DFT results

formula	symmetry	case	method	remark	work function [eV]	experimental value
CCo2Se	Pmn21, No. 31	(100) facet, film thickness 5.6 Å	AM05	-	4.9	-
BFeNi	-	(010) film, approximately 8 Å in thickness, {100}-oriented with respect to the parent tetragonal axes	PBE	-	3.9	-
Te2W	Pmn21, No. 31	sheet, 1-layer	PBE+D3(BJ)	-	4.4	Te2W (Pmn21): work function 4.9 eV ((001) face, laser ARPES)
bcc W	-	(111) facet, film thickness 3.6 Å	r2SCAN+rVV10	-	4.4	work function 4.6 eV ((111) face, clean substrate before CO adsorption)
MoSeTe	P3m1	sheet, 4 layers	LDA	doubtful	4.2	-
ZrTa2C3	Pmmn	(010) surface, 9.1 Å film	rev-vdW-DF2	-	3.8	-
ReSSe	P-3m1	sheet, 4 layers	optB88-vdW	-	4.5	-
NiAs-type CrSb	-	(10-10) facet, film thickness 10.3 Å	LDA	-	5.0	-
Cu5Zn2	R-3m, No. 166	(11-20) facet, film thickness 6.6 Å	PBE	-	4.3	-
O'3-NaNiO2	C2/m	(100) surface, 10.0 Å film	PBEsol	-	5.2	-
Heusler Co2GeNi	Fm-3m, No. 225	(110) facet, film thickness 5.9 Å	PBEsol	-	4.9	-
tetragonal MoO2	-	(001) facet, film thickness 4.8 Å	PBEsol	-	3.0	MoO2 (P21/c): work function 5.9 eV (photoemission spectroscopy)